Simulation summary

At the PET-OMat-S (machine-learned potential) level, TiMoN₂ in P-6 (ε_biax = +4.5% in the (0001) plane) shows an average volume per atom of 11.3 Å³ per atom. According to PBE, double perovskite Ba₂LuNbO₆ has an average volume per atom of 15.0 Å³ per atom. According to PET-OMat-S (machine-learned potential), ZrTi₃Si₃Ge in Pm (ε_biax = +2.4% in the (001) plane) has an average volume per atom of 16.5 Å³ per atom. Experimentally, AlN (P63mc) has a volume of 10.43 Å³/atom (diffraction). According to PBE+D3, aluminum nitride in P6₃/mmc has an average volume per atom of 8.5 Å³ per atom. At the SevenNet-0 (machine-learned potential) level, Ta₂NbN₃ in P3 (uniaxial strain ∥ [11-20]: -2.4%) shows an average volume per atom of 11.5 Å³ per atom. According to PET-OMAD-S (machine-learned potential), La₂ReO₅ in I4/m (uniaxial strain ∥ [110]: -1%) has an average volume per atom of 15.2 Å³ per atom. According to PBEsol, ZrSn₃S₈ in R-3m has an average volume per atom of 23.1 Å³ per atom. According to SevenNet-l3i5 (machine-learned potential), GST in Cm (ε_biax = +1% in the (001) plane) has an average volume per atom of 32.7 Å³ per atom. According to PET-OMat-S (machine-learned potential), WVC₂ in Pmm2 has an average volume per atom of 9.9 Å³ per atom. At the PET-OMat-S (machine-learned potential) level, L11 NiCu (uniaxial strain ∥ [0001]: -1.5%) shows an average volume per atom of 11.1 Å³ per atom. Experiment gives unstrained ZrSiS (P4/nmm) a volume of 16.86 Å³/atom (diffraction). According to PBEsol, zirconium silicon sulfide in P4/nmm (ε_biax = -2.4% in the (001) plane) has an average volume per atom of 16.1 Å³ per atom. According to PET-OMat-S (machine-learned potential), TaW₅N₆ in Pm has an average volume per atom of 10.5 Å³ per atom. At the PBEsol level, CaCr₄S₈ in R-3m (spin polarisation off) shows an average volume per atom of 18.0 Å³ per atom. At the PBE+U level, Cu₃ZnV₈O₁₆ in C2 shows an average volume per atom of 11.1 Å³ per atom. At the PBE level, In3Ag5O4 in Pm shows an average volume per atom of 18.8 Å³ per atom. Experimentally, unstrained Zn (P63/mmc) has a volume of 15.21 Å³/atom (diffraction). According to r2SCAN, hcp zinc in P6₃/mmc (uniaxial strain ∥ [0001]: +2%) has an average volume per atom of 14.6 Å³ per atom.